First-principles data

Compound & Symmetry & System & Functional & Remark & Result & measured \\
\hline
antiferroelectric NaCN & - & - & DFT-r2SCAN & - & mean electronic relative permittivity 2.199; long-wavelength refractive index (mean over directions) 1.483 & NaCN (Fm-3m): refractive index 1.452 (at 589 nm, 298 K) \\
Na₂LaBiS₄ & P2/m & uniaxial strain ε = +1.5% along [100] & DD-r2SCANH & - & calculated smallest direct gap 3.306 eV & - \\
SrPtZn & P6₃/mmc & - & SevenNet-l3i5 (machine-learned potential) & - & volume 23.8 Å³ per atom & - \\
RbAuSeTe₂ & C2/c & - & DFT-r2SCAN & - & lowest optical phonon at the zone centre (negative if imaginary) 12.08 cm⁻¹ & - \\
TeAsCl & P3m1 & - & DFT (LDA) & - & volume 25.2 Å³ per atom & - \\
PbCrF6 & R-3m & - & DFT-r2SCAN & doubtful: the run may have ended in a false, metastable or unconverged electronic or spin state & lowest optical phonon at the zone centre (negative if imaginary) -697.6 cm⁻¹ & - \\
Hf₂W₃Mn & R3̄m & - & SCAN & - & formation energy -0.12 eV per atom & - \\
TaW₂MoP₄ & Amm2 & - & optB88-vdW & - & density of states within about 0.2 eV of the Fermi level 0.400 states/eV per atom & - \\
TiSe2 & P21/c & - & DFT-PBEsol & without LO-TO splitting & highest zone-center phonon 287 cm⁻¹ & - \\
marcasite-type FeSe2 & Pnnm & - & DFT-PBEsol & - & bulk modulus 139 GPa & bulk modulus 114.1 GPa (marcasite-type orthorhombic, single crystal, 300 K, single-crystal X-ray microdiffraction in diamond anvil cell) \\
CdTi₂Mo & P4/mmm & same cell size and shape as MgTi₂Mo & DFT-PBEsol & - & resistivity times mean free path, ρλ (along c) 10.84 10⁻¹⁶ Ω m² & - \\
Sn5Se7 & C2/m & - & SevenNet-l3i5 (machine-learned potential) & - & shear modulus (Hill average) 12.37 GPa; Young's modulus (Hill average) 31.23 GPa; Poisson's ratio (Hill average) 0.262; longitudinal speed of sound in a polycrystal 2.619 km/s; transverse speed of sound in a polycrystal 1.487 km/s; elastic Debye temperature 161.4 K & - \\